Computed values

crystal & symmetry & case & functional & remark & result & expt. \\
\hline
Al$_2$GeVO$_6$ & R$\bar{3}$ & - & r²SCAN & - & E$_{form}$ -2.62 eV atom⁻¹ & - \\
ScMoF$_6$ & Fm$\bar{3}$m & - & HSE & - & calculated lowest direct bandgap 4.08 eV & - \\
K2SnAs2 & Ibam & - & r²SCAN+rVV10 & - & magnetic moment per atom 0.00 μB per atom & - \\
Li4PbO4 & Cmcm & - & GGA-PBEsol & - & E$_{form}$ -1.63 eV atom⁻¹ & - \\
ScNb$_3$O$_6$ & R$\bar{3}$ & - & GGA-PBE & - & E$_{form}$ -2.64 eV atom⁻¹ & - \\
HfZrI$_4$ & P2$_1$/m & - & HSE & - & magnetic moment per atom 0.00 μB per atom & - \\
1T-VSeS & - & - & HSE & - & calculated lowest direct bandgap 0.93 eV & - \\
SrCuAu & P-6m2 & - & r²SCAN & - & magnetic moment per atom 0.00 μB per atom & - \\
Cs$_3$GaCl$_6$ & F$\bar{4}$3m & - & r²SCAN & - & magnetic moment per atom 0.00 μB per atom & - \\
SrLaTi$_2$O$_6$ & I$\bar{4}$2m & - & r²SCAN & the magnetic order is undecided & maximum local magnetic moment 0.11 Bohr magnetons; μ$_{0M}$ 0.03 T; magnitude of the spin polarisation P at the Fermi energy 7 %; energy advantage of parallel spin alignment over the best alternative arrangement 2 meV per magnetic atom & - \\
CaPb6Ti7O21 & P4mm & - & r²SCAN+rVV10 & - & cell volume per atom 12.4 A^3/atom & - \\
Ca$_4$SbI$_5$ & Cmmm & - & r²SCAN+D3 & - & E$_{form}$ -1.71 eV atom⁻¹ & - \\
CeNi$_2$Al$_4$Ge$_2$ & P$\bar{3}$m1 & - & r²SCAN & the magnetic order is undecided & magnetic moment per atom 0.00 μB per atom & - \\
kalsilite (KAlSiO4) & P63 & - & HSE & - & magnetic moment per atom 0.00 μB per atom & - \\
InVBr3 & Cmcm & - & r²SCAN+rVV10 & - & cell volume per atom 28.5 A^3/atom & - \\
MgVICl$_3$ & C2/m & - & r²SCAN linear response & - & magnon band width W$_{mag}$ (linear-response method) 18 meV; θ$_{CW}$ (linear response) -112 K; magnon velocity from linear response 10.0 km/s & - \\
NaInSn & P3$_1$12 & NM calculation & r²SCAN & - & density ρ 5.03 g/cm^3; cohesive energy 2.46 eV atom⁻¹; density of states at the Fermi level 0.082 per eV per atom & - \\
CaSn$_2$F$_6$ & Pnnm & - & GGA-PBE & - & magnetic moment per atom 0.00 μB per atom & - \\
CsCe3Br10 & Fm-3m & - & r²SCAN+U & - & density ρ 4.87 g/cm^3; energy above the convex hull of competing phases 37 meV/atom & - \\
BaHgO$_2$ & R$\bar{3}$m & - & HSEsol & - & calculated lowest direct bandgap 3.89 eV; density ρ 6.65 g/cm^3; energy above the convex hull of competing phases -182 meV/atom & - \\
MnN$_4$H$_8$Cl$_2$ & C2/m & - & r²SCAN+rVV10 & - & cell volume per atom 9.6 A^3/atom & volume 10.02 Å³/atom (diffraction) \\
PdF4 & Pna21 & - & r²SCAN & - & cell volume per atom 12.4 A^3/atom & PdF4 (Fdd2): volume 12.57 Å³/atom (diffraction) \\
Pt3Th6Ba & P63mc, #186 & - & r²SCAN & - & cell volume per atom 29.6 A^3/atom & - \\
6H-perovskite Ba$_3$CaRu$_2$O$_9$ & - & - & r²SCAN & - & calculated lowest direct bandgap 1.43 eV & - \\
OsOCl3 & P42/mnm & - & r²SCAN+rVV10 & - & density ρ 5.03 g/cm^3; cohesive energy 3.89 eV atom⁻¹ & - \\
LiFe$_6$PdN$_2$ & P4/mmm & - & r²SCAN & - & cell volume per atom 11.1 A^3/atom & - \\
Na$_2$HfSe$_3$ & C2/m & - & r²SCAN+D3 & - & magnetic moment per atom 0.00 μB per atom & - \\
GdBiCr$_2$O$_6$ & Pmc2$_1$ & - & r²SCAN & - & E$_{form}$ -2.50 eV atom⁻¹ & - \\
Au$_3$AsSe$_3$ & R3c & - & r²SCAN+D4 & - & density ρ 9.05 g/cm^3; energy above the convex hull of competing phases 40 meV/atom & - \\
Rb$_2$Ti$_2$O$_5$ & R32 & - & r²SCAN & - & calculated E$_g$ 4.33 eV & - \\
NaSmS2 & R-3m & - & vdW-DF-cx & - & cell volume per atom 23.4 A^3/atom & - \\
MgBeO$_2$ & I$\bar{4}$2d & - & r²SCAN & - & bulk modulus B 164 GPa & - \\